Relaxed structures from a DFT study of Pd on Ti's site in TiO2 (P42/mnm)

They can include metastable forms and reference structures, such as a clean host or a free molecule. Learned potentials proposed many of the starting structures, and made any amorphous part.

A periodic cell (O52PdTi25, charge -4), relaxed in HSE06 with forces of up to 0.10 eV/Å left:
78
Lattice="9.1927 0 -2.9531 0 4.5963 -8.8593 4.5963 9.1927 0" pbc="T T T"
Ti 11.496 11.471 -10.375
Ti 6.911 6.858 -10.343
O 10.073 8.291 -10.319
O 8.307 10.066 -10.347
O 10.115 12.887 -10.325
O 8.159 5.632 -10.026
Ti 9.21 4.588 -8.912
Ti 4.624 4.663 -8.867
Ti 9.189 9.191 -8.884
O 6.005 10.614 -8.865
O 10.579 10.589 -8.855
O 7.783 12.381 -8.863
O 12.378 12.382 -8.869
Pd 4.609 13.772 -8.858
O 5.916 6.049 -8.817
O 10.606 6.002 -8.841
O 1.496 6.073 -8.803
O 3.241 7.843 -8.79
O 7.746 7.869 -8.816
Ti 4.61 9.145 -8.838
O 5.496 3.704 -7.406
O 3.704 5.47 -7.365
O 8.292 5.52 -7.355
Ti 2.29 6.884 -7.419
Ti 6.976 6.893 -7.365
O 5.495 8.322 -7.379
O 10.092 8.292 -7.384
O 3.715 10.108 -7.374
O 8.317 10.077 -7.372
O 12.891 10.097 -7.425
Ti 6.887 11.504 -7.397
Ti 11.512 11.499 -7.408
O 1.001 3.603 -7.148
O 7.755 3.238 -5.963
O 3.262 3.158 -5.895
Ti 4.589 4.533 -5.912
Ti 9.205 4.577 -5.913
O 6.01 5.997 -5.914
O 10.597 5.99 -5.928
O 3.21 7.805 -5.869
O 7.793 7.788 -5.911
Ti 4.601 9.196 -5.891
Ti 9.215 9.229 -5.922
O 6.043 10.545 -5.886
O 10.553 10.62 -5.945
O 12.816 10.194 -4.671
Ti 2.313 6.894 -4.452
O 5.499 8.27 -4.476
O 10.12 8.295 -4.463
Ti 2.287 2.279 -4.419
Ti 6.914 2.261 -4.424
O 0.896 3.696 -4.41
O 5.494 3.709 -4.45
O 10.046 3.721 -4.443
O 3.712 5.493 -4.446
O 8.29 5.481 -4.439
Ti 6.836 6.868 -4.445
Ti 11.51 6.892 -4.442
O 8.326 10.064 -4.423
O 1.411 1.386 -3.026
O 6.026 1.394 -2.966
O 3.224 3.199 -3.023
O 7.786 3.178 -2.958
Ti 4.594 4.581 -2.955
Ti 9.173 4.605 -2.985
O 6.039 5.926 -3.005
O 10.567 5.955 -2.958
O 7.887 7.729 -3.01
O 12.306 7.694 -2.965
O 3.196 7.777 -2.959
Ti 9.172 9.116 -2.959
Ti 4.619 9.204 -2.911
O 5.65 8.172 -1.798
O 3.743 0.839 -1.506
Ti 2.315 2.304 -1.47
O 5.465 3.719 -1.473
O 3.703 5.49 -1.502
Ti 6.891 6.912 -1.468

A periodic cell (O52PdTi25, charge -4), relaxed in DD-RSH-CAM with forces of up to 0.14 eV/Å left:
78
Lattice="9.1927 0 -2.9531 0 4.5963 -8.8593 4.5963 9.1927 0" pbc="T T T"
Ti 11.481 11.468 -10.351
Ti 6.925 6.86 -10.347
O 10.101 8.297 -10.321
O 8.335 10.063 -10.349
O 10.037 12.95 -10.318
O 8.171 5.59 -10.042
Ti 4.613 4.644 -8.867
Ti 9.183 4.574 -8.903
O 10.611 6.011 -8.868
O 1.513 6.102 -8.861
O 3.234 7.824 -8.867
Ti 9.206 9.201 -8.856
O 6.021 10.61 -8.871
O 7.77 12.388 -8.862
O 5.93 6.045 -8.822
O 7.762 7.839 -8.828
Ti 4.635 9.18 -8.847
O 10.574 10.582 -8.796
O 12.391 12.4 -8.773
O 5.465 3.725 -7.403
O 3.687 5.489 -7.36
Ti 2.299 6.895 -7.39
Ti 6.95 6.899 -7.384
O 5.513 8.3 -7.396
O 10.091 8.288 -7.38
O 3.776 10.041 -7.385
O 8.307 10.063 -7.379
O 12.908 10.085 -7.432
Ti 6.882 11.514 -7.379
Ti 11.526 11.499 -7.402
O 8.308 5.511 -7.345
O 1.006 3.566 -7.089
O 10.588 5.978 -5.958
O 3.261 3.151 -5.875
O 7.743 3.248 -5.945
Ti 4.588 4.556 -5.901
Ti 9.197 4.594 -5.928
O 6.014 5.997 -5.916
O 3.207 7.791 -5.897
O 7.788 7.778 -5.91
Ti 4.603 9.194 -5.912
Ti 9.213 9.242 -5.908
O 6.064 10.535 -5.857
O 10.526 10.631 -5.931
O 12.782 10.198 -4.743
O 10.082 3.671 -4.454
Ti 6.848 6.895 -4.451
O 5.506 8.265 -4.472
O 10.09 8.31 -4.461
Ti 2.286 2.294 -4.409
Ti 6.922 2.272 -4.441
O 0.911 3.683 -4.385
O 5.487 3.714 -4.449
O 3.709 5.49 -4.439
O 8.302 5.452 -4.443
Ti 2.296 6.881 -4.431
Ti 11.506 6.882 -4.411
O 8.312 10.071 -4.418
O 10.546 5.926 -3.062
O 1.432 1.404 -2.955
O 6.022 1.396 -2.961
O 3.224 3.194 -2.967
O 7.795 3.157 -2.959
Ti 4.62 4.588 -2.95
Ti 9.193 4.624 -2.975
O 6.055 5.93 -3.001
O 7.872 7.736 -3.006
O 12.288 7.686 -3.029
O 3.189 7.773 -2.987
Ti 9.188 9.148 -2.955
Ti 4.587 9.176 -2.923
O 5.625 8.171 -1.787
O 3.69 0.9 -1.502
Ti 2.302 2.313 -1.46
O 5.495 3.716 -1.486
O 3.727 5.485 -1.513
Ti 6.886 6.929 -1.486
Pd 4.598 9.19 -0.014
